We ran HSE06, on the structure from r²SCAN, of the electrons alone, at long wavelengths on ZrGeO4 (I41/amd) and found that its HSE06 birefringence is 0.094 and its n (HSE06) is 1.980. When orthorhombic perovskite YInO3 is calculated with r²SCAN+rVV10, the theoretical density is 6.53 g/cm3, the E_compound − E_competing phases is 32 meV/atom and the cohesive energy (E_coh) is 5.99 eV/atom. When Gd3YV4O16 (C222) is calculated with r²SCAN+U, the phonon mean free path at 50% cumulative lattice thermal conductivity at 300 K (BTE, r2SCAN+U) is 38.3 nm and the Γ_4ph/Γ_total of heat-carrying phonons at 300 K (r2SCAN+U, BTE) is 6.3 %. When melilite-type Sr2ZnGe2OS6 is calculated with r²SCAN+rVV10, the volume per atom is 22.7 Å^3/atom. Experiment gives Sr2ZnGe2OS6 (P-421m) a volume of 22.92 Å³/atom (293 K, diffraction). When stannite Cu2HgGeTe4 (#121) (temperature: 300, mass of: Hg, mass: 65.4) is calculated with Boltzmann equation in r²SCAN+rVV10, with Hg's mass set to 65.4, the mean relative phonon linewidth at 300 K (BTE, r2SCAN, one element's mass changed) is 1.82 %, the off-diagonal share of the phonon thermal conductivity at 300 K from r2SCAN Boltzmann transport with one atomic species assigned a different mass is 1.97 %, the 4-phonon to total scattering rate ratio τ_4ph⁻¹/τ_tot⁻¹ for heat-carrying modes with one element's mass rescaled (phonon BTE, r2SCAN, 300 K) is 23.3 % and the mean free path above which phonons carry half of the heat at 300 K (Boltzmann transport equation, r²SCAN, altered mass for one element) is 71.0 nm. When monoclinic IrSb2 (#14) (temperature: 600) is calculated with HSE06, the HSE06 BTE lattice thermal conductivity κ_L in the best-conducting direction at 600 K is 11.37 W/m·K, the Tr(κ_L)/3 of the isotope-pure crystal at 600 K from the phonon Boltzmann equation with HSE06 is 10.56 W/m·K, the four-phonon scattering fraction for heat-carrying phonons at 600 K (BTE, HSE06) is 5.8 %, the Λ at κ_cum/κ_L = 0.5 (HSE06 phonon BTE, 600 K) is 56.7 nm, the κ_lat (a axis, 600 K, HSE06 BTE) is 10.20 W/m·K and the κ_ph,b (600 K, HSE06 BTE) is 10.97 W/m·K. We ran r2SCAN on hexagonal ThRhSn (#189) and found that its twice the first moment of the Eliashberg function α²F(ω) is 24.1 meV² and its r2SCAN logarithmically averaged phonon energy ħω_log is 9.6 meV. When Tm3Sc2Al3O12 garnet is calculated with r2SCAN (remark: 4f moments left out), the magnetic moment per atom is 0.00 μ_B/atom. We ran Boltzmann equation in r²SCAN on triclinic Hf3SnO8 (#1) (temperature: 300, grain: 1) and found that its lattice thermal conductivity (κ_xx + κ_yy + κ_zz)/3 at 300 K (r2SCAN, BTE) is 6.88 W/m·K, its κ_lat along the lowest-conductivity axis (T = 300 K, BTE, r²SCAN) is 5.86 W/m·K, its ratio of maximum to minimum directional lattice thermal conductivity at 300 K from the Boltzmann transport equation with the r2SCAN functional is 1.31, its average frequency-normalised phonon linewidth at 300 K (Boltzmann transport, r2SCAN) is 1.72 %, its off-diagonal fraction κ_OD/κ_L at 300 K (BTE, r2SCAN) is 4.71 % and its average lattice thermal conductivity at 300 K for a grain size of 1 nm (BTE, r2SCAN) is 1.11 W/m·K. When orthorhombic Mg2ScO3 (#71) is calculated with r2SCAN, the volume per atom is 10.1 Å^3/atom. When Cd3BeS4 (Pmn21) is calculated with r2SCAN, the formation energy from the elements is -0.89 eV/atom. We ran r2SCAN on cubic Sc6Ga2N (#225) and found that its formation energy from the elements is -0.83 eV/atom. We ran r²SCAN, from the optical spectrum on orthorhombic Fe2Co3Al (#65) and found that its intraband plasma frequency is 5.58 eV. When cubic BaSnO3 (Pm-3m) is calculated with perturbation theory (r²SCAN), the ion-clamped dielectric constant passed to AMSET is 4.3. When tetragonal Pb4InTe5 (#139) is calculated with r2SCAN, the current spin polarisation (positive for majority spin) is 0.00 %, the minimum plasma energy ħω_p over all directions is 1.24 eV, the largest plasma energy ħω_p along any direction is 2.41 eV, the ρλ is 77.0 10⁻¹⁶ Ω m², the resistivity × electron MFP, best axis is 58.2 10⁻¹⁶ Ω m² and the resistivity times electron mean free path along the axis where the product is largest is 216.4 10⁻¹⁶ Ω m². When trigonal MgCd2O3 (#164) (temperature: 300) is calculated with r2SCAN, the κ_L,c(300 K) from DFT (r2SCAN) + phonon BTE is 5.97 W/m·K. We ran HSE06 on monoclinic Mg2Si5N8 (#9) and found that its κ_lat (a axis, 300 K, HSE06 BTE) is 11.43 W/m·K, its κ_ph,b (300 K, HSE06 BTE) is 7.96 W/m·K, its lattice thermal cond. κ_latt ∥ c (T = 300 K, HSE06, Boltzmann eq.) is 13.31 W/m·K, its Λ at κ_cum/κ_L = 0.5 (HSE06 phonon BTE, 300 K) is 189.0 nm, its Tr(κ_L)/3 of the isotope-pure crystal at 300 K from the phonon Boltzmann equation with HSE06 is 10.71 W/m·K and its four-phonon scattering fraction for heat-carrying phonons at 300 K (BTE, HSE06) is 8.3 %. When orthorhombic Y4Zn3Ga (#25) is calculated with r2SCAN, the volume per atom is 23.5 Å^3/atom. When orthorhombic LiTi3N4 (#65) is calculated with r2SCAN, the modulus of rigidity is 193 GPa and the Young's modulus is 457 GPa. When Ho3As2S (Immm) is calculated with r²SCAN+rVV10, the modulus of rigidity is 65 GPa and the Young's modulus is 157 GPa. When cubic MgSn3 (#221) is calculated with PBEsol, the calculated band gap is 0.00 eV. We ran r2SCAN on cubic YRh2Si (#225) and found that its magnetic moment per atom is 0.19 μ_B/atom. We ran PBEsol on tetragonal Lu2V2O7 (#119) and found that its magnetic moment per atom is 0.18 μ_B/atom. When Lu2V2O7 (pyrochlore, Fd-3m) is measured, the saturation moment per atom is 0.169 μB (4.2 K). We ran HSE06 on CuInSiTe4 (I-4) and found that its calculated minimum vertical gap between the valence and conduction bands is 1.94 eV, its bandgap calculated with spin–orbit coupling (SOC) is 1.62 eV, its theoretical density is 5.34 g/cm3 and its E_compound − E_competing phases is 12 meV/atom.